r²SCAN gives In2SnSTe2 (P3m1) (remark: doubtful) a near-Fermi-level density of states (DOS, window half-width ≈ 0.2 eV) of 0.238 states/eV per atom. HSE06 predicts that wolframite-type nickel molybdate ((001) in-plane biaxial strain of -1%) has an atomic volume of 10.5 A^3/atom. MN12-SX predicts that Ge6SSe4Te (Cm) has a calculated band-gap energy of 1.14 eV. SOGGA gives HfZr2Pd4Ge2Si2 (Immm) a calculated band-gap energy of 0.00 eV. r²SCAN gives KNa2PO4 (I-42m) a density of 2.714 g/cc, an avg. NN distance rNN of 1.887 Å, a cell length a of 5.576 Å, a c-axis lattice parameter of 7.085 Å and a mean distance d_avg of the 4 nearest atoms from the Na site of 2.273 Å. rVV10 predicts that BaAsTe2F (C2/m) (remark: without LO-TO splitting) has a top zone-centre optical mode of 267 cm^-1. PBEsol gives Y2WO6 (yttrium oxytungstate) (C2/m) an atomic volume of 12.9 A^3/atom. Measurements on Y2WO6 (P212121) find a volume of 12.98 Å³/atom (diffraction). PBEsol gives LaSc3S6 (lanthanum scandium sulfide) (Imm2) a harmonic average of the effective mass of holes over crystal directions of 0.542 m_e. AM05 predicts that ZrTi2PdSi4 (Pm) (+2.4% biaxial strain in the (010) plane) has a near-Fermi-level density of states (DOS, window half-width ≈ 0.2 eV) of 0.485 states/eV per atom. r²SCAN gives K2TiN2 (potassium titanium nitride) (P-3m1) ((0001) in-plane biaxial strain of +1.2%) an atomic volume of 18.9 A^3/atom. HSE06+D3 gives Lu2S3 (lutetium sulfide) (R-3m) a density of 5.809 g/cc, an avg. NN distance rNN of 2.625 Å, a cell length a of 3.902 Å, a c-axis lattice parameter of 29.02 Å and a mean distance d_avg of the 6 nearest atoms from the Lu site of 2.715 Å. Measurements on Lu2S3 (rhombohedral, R-3c) find a density of 6.26 g/cm³ (298 K). HSE06 predicts that MgZnSn2As4 (magnesium zinc tin arsenide) (Fmm2) has a calculated band-gap energy of 0.59 eV.